Calculated properties

monoclinic Li16NiFe8B7O32 [C2] was studied in HSE06, where its density equals 3.26 g/cm³ and its energy above competing phases equals 49 meV/atom. Within HSE06, Al3AsTe3 [Cm] is found to have a calculated least direct gap of 1.31 eV. The (20-1) surface of Co4RuAl [C2/m] was studied in r2SCAN, where its surface energy equals 2.29 J/m². tetragonal Sc2AuZn [P4/mmm] was studied in r²SCAN+rVV10, where its calculated band gap equals 0.00 eV. alpha-NbO(PO4) was studied in DD-r²SCANH with spin-orbit coupling, where its calculated band gap equals 6.18 eV. La11LuY12O24(O2)12 [Cm] was studied in r2SCAN, where its magnetic moment equals 0.00 μB per atom. monoclinic Pb2O3 [P2_1/c] was studied in HSE06 with spin-orbit coupling, where its excess of the least direct gap over the band gap by HSE06 with spin-orbit coupling equals 0.17 eV and its narrowing of HSE06's band gap by spin-orbit coupling equals 0.02 eV. The neutral O vacancy in rhombohedral Bi6WO12 [R-3] (μ_O at the O-rich limit) was studied in r2SCAN, where its formation energy equals 3.21 eV. Within r2SCAN, Pt8AuSn7S8 [P1] is found to have a bulk modulus of 127 GPa. Within r2SCAN, rhombohedral InGeTe [R-3m] is found to have a shear modulus of 14 GPa and a Young's modulus of 34 GPa. Interstitial B in Cu23Ag17 [P1] was studied in r2SCAN, where its binding energy of one added B atom equals -0.94 eV, its volume that one added B atom takes up equals 8.0 Å³ and its change of the cell's net moment with one B atom added equals 0.00 μB. Within r2SCAN, the (110) orthorhombic Cs3AuSn4 surface [Pmmn] (remark: may be polar) is found to have a surface energy of 0.23 J/m². hexagonal GdInO3 [P6_3/mmc] was studied in r2SCAN, where its largest atomic moment equals 6.87 μB, its magnetisation equals 0.00 T and its lead of parallel spins over the best other order equals -3 meV per magnetic atom. Within r2SCAN, the (010) orthorhombic HfZr5N3 surface [Cmmm] (remark: on (010), next to Zr) is found to have a barrier to splitting adsorbed H2O in r2SCAN of 0.06 eV, an energy of H2O's fragments side by side in r2SCAN of -3.66 eV and a transition-state energy for splitting H2O in r2SCAN of -1.112 eV. Within r²SCAN+rVV10, monoclinic KCuPdSe5 [P2_1/m] is found to have a formation energy of -0.49 eV per atom. Within r²SCAN+rVV10, monoclinic AgSbTe [C2/m] is found to have an energy of the cheapest swap of two unlike atoms of 0.50 eV. Within r²SCAN+rVV10, the (24-61) rhombohedral PN5S3F2 surface [R3m] is found to have a surface energy of 0.16 J/m². orthorhombic Al8SiO14 [Pmc2_1] was studied in r2SCAN, where its calculated band gap equals 4.04 eV. Within HSE06, KIO4 [I41/a] is found to have a formation energy of -0.62 eV per atom. When it is measured, the formation enthalpy is -0.807 eV/atom (298 K). barium tetragermanate-type BaSi4O9 [P321] was studied in r2SCAN, where its binding energy of a hydrogen-like donor equals 205.7 meV, its orbital radius of a hydrogen-like donor equals 4.5 Å and its static permittivity that screens a point charge equals 8.6. Within r²SCAN+rVV10, the (132) surface of Cd4BeTe5 [I-4] is found to have a surface energy of 0.40 J/m². the (101) gamma TiAl surface was studied in r2SCAN, where its work function equals 4.35 eV. Within r2SCAN, interstitial N in orthorhombic TaFeSi2 [Immm] is found to have a binding energy of one added N atom of 0.43 eV, a volume that one added N atom takes up of 4.0 Å³ and a change of the cell's net moment with one N atom added of 0.10 μB. The (111) surface of VCo2Ni [P4/mmm] was studied in r2SCAN (remark: on (111), next to Co and V), where its energy of H2S's fragments side by side in r2SCAN equals -2.10 eV. Within r²SCAN+rVV10, tetragonal AuSn5Se4 [I4/mmm] is found to have a density of 7.17 g/cm³, an energy above competing phases of 57 meV/atom, a cohesive energy of 3.55 eV/atom and a states at Fermi level of 0.21 per eV per atom. Within r2SCAN, orthorhombic MgP2 [Pna2_1] is found to have a density of 2.07 g/cm³, an energy above competing phases of 63 meV/atom and a cohesive energy of 3.31 eV/atom. Within r2SCAN, alpha-Y2Si2O7 [P-1] is found to have a magnetic moment of 0.00 μB per atom. orthorhombic Hf3Nb2B6 [Cmmm] was studied in r2SCAN, where its density equals 10.31 g/cm³, its energy above competing phases equals 9 meV/atom, its cohesive energy equals 7.17 eV/atom and its states at Fermi level equals 0.25 per eV per atom. tetragonal Ba2OTe [P4/nmm] was studied in HSE06, where its calculated band gap equals 1.29 eV. In the lab, it shows a band gap of 2.93 eV (single crystal, optical absorption edge). Within r2SCAN, orthorhombic ThNi5Si3 [Pnma] is found to have a shear modulus of 73 GPa and a Young's modulus of 192 GPa. hexagonal Hf3Ti2Ge3 [P6_3/mcm] was studied in r2SCAN, where its volume equals 17.6 Å³ per atom. Sr3GeO5 [P4/ncc] was studied in r2SCAN, where its volume equals 15.4 Å³ per atom.